[LDA] TiSi3C4 (P3m1): calculated band gap = 1.04 eV
[r2SCAN] TiO2 (P3221), -2.4% biaxial strain in the (11-20) plane: calculated band gap = 4.01 eV [measured: unstrained TiO2 (anatase, I41/amd): band gap 3.25 eV]
[r2SCAN] Mn₃YLiO₈ (P3m1): calculated gap between filled and empty bands at the mesh's k-points, which can be wider than the band gap (0 if under 0.1 eV) = 1.75 eV
[PET-OMAD-S (machine-learned potential)] TiHfZrSr₃O₉ (Amm2): volume = 13.2 Å³ per atom
[PET-OMat-S (machine-learned potential)] In2NAs (P3m1), +1.5% biaxial strain in the (0001) plane, other dimensions held: energy relative to the unstrained cell = 4.294 meV/atom, mean in-plane stress, positive in tension = 1.994 GPa
[r2SCAN] Sn₂SrCaSe₆ (Imm2): lattice constant a = 7.331 Å, lattice constant b = 10.49 Å, lattice constant c = 7.276 Å, density = 4.978 g/cm³, mean distance to the nearest neighbour = 2.770 Å, shortest distance from Sn to another atom = 2.691 Å
[PBEsol] PbB2CGe (Ima2), at 3 GPa: volume = 15.0 Å³ per atom
[PET-OMat-S (machine-learned potential)] Mg2SnSiN4 (I-4), +1.5% biaxial strain in the (100) plane, other dimensions held: energy relative to the unstrained cell = 5.283 meV/atom, mean in-plane stress, positive in tension = 4.422 GPa
[PBE+D3] Au₂Li₇N₃ (R3̄m) (remark: without LO-TO splitting): highest zone-center phonon frequency = 796 cm⁻¹
[r2SCAN] MoSiC₂ (P3m1), ordered P3m1 structure with 38% unlike-atom pairs (remark: doubtful: it includes the strain energy of another functional's geometry): energy relative to the P3m1 order with 25% unlike pairs = 64.99 meV/atom
[WC] MnP-type FeAs (Pnma), -2.4% biaxial strain in the (010) plane: largest spin moment on one atom = 1.135 μB [measured: unstrained FeAs (MnP type, Pnma): ordered moment 0.51 μB (for Fe, double helix)]
[PW91] GeSSe, sheet, -2.4% uniaxial strain in its plane, at right angles to a shortest lattice vector: energy relative to the unstrained cell = 3.889 meV/atom, uniaxial stress, positive in tension = -1.479 N/m
[PET-OMat-S (machine-learned potential)] Ni₆TiGe₃Si₃ (P6̄m2): formation energy = -0.38 eV per atom
[RPBE] Ti₇ZrN₄ (Amm2), -2% uniaxial strain parallel to [001]: volume = 13.1 Å³ per atom
[MACE-MPA-0 (machine-learned potential)] Mg₄SeTe₃ (P4̄m2): formation energy = -0.98 eV per atom
[r²SCAN+D3(BJ)] AgNO2 (Imm2), -1.2% uniaxial strain along [100]: calculated smallest direct gap = 1.829 eV
[TASK] BiMnNa (P4/nmm): mean electron effective mass = 1.32 electron masses
[r²SCAN+rVV10] VBiSe₄ (P6̄m2): net magnetic moment = 0.17 μB per atom
[PBEsol] Cr₂WN₃ (P6̄m2): density of states within about 0.2 eV of the Fermi level = 0.698 states/eV per atom
[PET-OMat-S (machine-learned potential)] chalcopyrite silver indium selenide, under biaxial strain of +1% in the (001) plane: volume = 29.1 Å³ per atom [measured: unstrained AgInSe2 (I-42d): volume 27.00 Å³/atom (diffraction)]
[PBE] Co₃La₂ (Cmce), +3% [100] uniaxial strain, lateral dimensions fixed: mean distance to the nearest neighbour = 2.671 Å, shortest distance from Co to its first shell of neighbours = 2.456 Å, longest distance from Co to its first shell of neighbours = 2.465 Å
[PBE] MnGe4Se2Te3 (I4mm), -1% uniaxial strain along [001]: lattice constant a = 4.133 Å, lattice constant c = 29.14 Å, density = 5.915 g/cm³, mean distance to the nearest neighbour = 2.793 Å, shortest distance from Ge to its first shell of neighbours = 2.649 Å, longest distance from Ge to its first shell of neighbours = 3.162 Å
[LDA] CuIr₂ (I4/mmm), cell parameters taken from Co₂Cu: density of states within about 0.2 eV of the Fermi level = 1.168 states/eV per atom, mean Fermi velocity = 4.364 10⁵ m/s
[PBEsol] GaAl5P6 (Cm), -1.6% uniaxial strain along [010]: longest distance from Al to its first shell of neighbours = 2.370 Å, mean transverse strain = 0.411 %